* AuY (Cmcm, orthorhombic): r2SCAN bulk modulus B 90 GPa
* Ir₃CeB₂ (P6/mmm, hexagonal): PBE bulk modulus B 244 GPa
* NaGeSbO₅ (C2/c, monoclinic): r2SCAN bulk modulus B 104 GPa
* W₂VNaO₈ (P2/c, monoclinic): r2SCAN+U bulk modulus B 102 GPa
* AlNiSc (Imma, orthorhombic): r2SCAN bulk modulus B 122 GPa
* BaLa2Se4 (I-42d): r2SCAN bulk modulus B 54 GPa
* titanite-type CaSi₂O₅: r2SCAN bulk modulus B 181 GPa [experimental value: bulk modulus 178.2 GPa (titanite A2/a, isothermal, A2/a phase stable above about 0.2 GPa, K' fixed at 4, high-pressure X-ray diffraction)]
* CrMoB₄ (R-3m, rhombohedral): r2SCAN bulk modulus B 277 GPa
* NiTiAs (Pnma, orthorhombic): PBE bulk modulus B 164 GPa
* ReW₂TaB₄ (Pmm2, orthorhombic): r2SCAN bulk modulus B 343 GPa
* rhodium vanadate (Cmmm, orthorhombic): PBE bulk modulus B 237 GPa
* AuCu I: r2SCAN bulk modulus B 158 GPa [experimental value: AuCu (alloy, Fm-3m): bulk modulus 163 GPa ((C11+2C12)/3 from measured elastic constants)]
* Ca2SiB7 (Cmmm): r2SCAN bulk modulus B 113 GPa
* GdNb2B6 (P63/mmc): r2SCAN bulk modulus B 242 GPa
* CsSbTeO₆ (P312, trigonal): r2SCAN bulk modulus B 56 GPa
* Th3Sn (Pm-3m): r2SCAN bulk modulus B 70 GPa